r²SCAN predicts that a nanosheet of ZnO (+0.75% equibiaxial in-plane strain) has a calculated VBM–CBM gap of 1.14 eV.
r2SCAN+D3(BJ) predicts that orthorhombic CuO<sub>2</sub> (space group Cmcm) (under 10 GPa) has a calculated VBM–CBM gap of 0.00 eV.
HSE06@PBE predicts that orthorhombic CdHgPBr (space group Pmm2) (uniaxial strain ε = +1.5% along [010]) has a calculated minimum direct energy gap of 1.826 eV.
PBE+U gives Na4NiTeO6 (space group P-1) a magnetization M of 0.17 μ_B/atom.
PBE+D3(BJ) predicts that orthorhombic BiSbS<sub>2</sub>I<sub>2</sub> (space group Pmn2<sub>1</sub>) has a unit-cell parameter a of 4.101 Å, a lattice parameter b of 8.440 Å, a unit-cell edge length c of 10.19 Å, a density of 6.110 g/cm3, an average distance from each atom to its closest neighbor of 2.773 Å and a minimum first-shell coordination distance d<sub>min</sub> of Bi of 2.648 Å.
PBEsol gives 4H-ZnS ((0001) plane strained biaxially by +1.5%) a unit-cell parameter a of 3.844 Å, a unit-cell edge length c of 12.28 Å, a density of 4.120 g/cm3, an average distance from each atom to its closest neighbor of 2.328 Å, a minimum first-shell coordination distance d<sub>min</sub> of Zn of 2.325 Å and a longest Zn–neighbour distance in the first coordination sphere of 2.341 Å. As measured, unstrained ZnS (4H, P63mc) has a = 3.814, c = 12.46 Å. As measured, unstrained ZnS (wurtzite 2H, P63mc) has a density of 4.089 g/cm³ (X-ray density).
r²SCAN predicts that tetragonal Nb<sub>4</sub>TiN<sub>5</sub> (space group I4/mmm) has a calculated VBM–CBM gap of 0.00 eV.
PBEsol gives SnHfSe4 (space group Cmmm) (remark: doubtful: it includes the strain energy of another functional's geometry) a formation energy per atom of -0.65 eV per atom.
PBE+D3(BJ) gives monoclinic TaMoSe<sub>4</sub> (space group Cm) ((100) plane strained biaxially by +2%) an electronic DOS in a window of about ±0.2 eV centered on the Fermi energy of 0.516 states/eV per atom, a strain energy E<sub>s</sub> of 9.927 meV atom⁻¹ and a mean in-plane stress (negative in compression) of 3.879 GPa.
r²SCAN predicts that Ru (space group Fm-3m) has an electronic DOS in a window of about ±0.2 eV centered on the Fermi energy of 1.004 states/eV per atom and an average electron speed at the Fermi level of 7.213 10⁵ m/s.
PET-OMAD-S (machine-learned potential) gives hexagonal VMoN<sub>2</sub> (space group P-6m2) ((0001) plane strained biaxially by -0.5%) a strain energy E<sub>s</sub> of 0.897 meV atom⁻¹ and a mean in-plane stress (negative in compression) of -3.205 GPa.
revPBE gives 2H-GaAs (ε = -2.25% along [11-20], all other strain components zero) (remark: without LO-TO splitting) a maximum zone-center phonon frequency (no LO-TO splitting) of 258 1/cm. Measurements on GaAs (P63mc) find a highest zone-centre phonon of 267 cm⁻¹ (nanostructure, Raman scattering at room temperature).